MoSi3C4 in P3m1 by MACE-MPA-0 (machine-learned potential) -> average volume per atom 11.1 Å³ per atom
SrAl2NbO6 in P4/mmm by MACE-MPA-0 (machine-learned potential) -> isotropic shear modulus μ (Hill approximation) 123.8 GPa, VRH-averaged elastic modulus E 304.1 GPa, C11 336.6 GPa, C12 122.5 GPa, C13 105.3 GPa, C33 336.4 GPa
cesium hexafluorostannate in No. 164 by GGA-PBEsol -> average volume per atom 19.0 Å³ per atom
beta-SnF2 in P212121 by GGA-PBEsol -> average volume per atom 17.1 Å³ per atom [experiment: volume = 18.11 Å³/atom (diffraction)]
CuCdVF6 in P-31c by PBE+U -> net spin moment 0.22 Bohr magnetons per atom
GaIn4P5 in No. 160 by MACE-MPA-0 (machine-learned potential) -> average volume per atom 25.6 Å³ per atom
AlB5As6 in No. 38 by PET-MAD-S 1.6 (machine-learned potential) (remark: doubtful: it includes the strain energy of another functional's geometry) -> formation energy per atom 0.32 eV per atom
SnSiS2Se2 in No. 5, +4.5% biaxial (001) strain at constant perpendicular cell length by GGA-PBE -> calculated direct gap Eg,dir 1.798 eV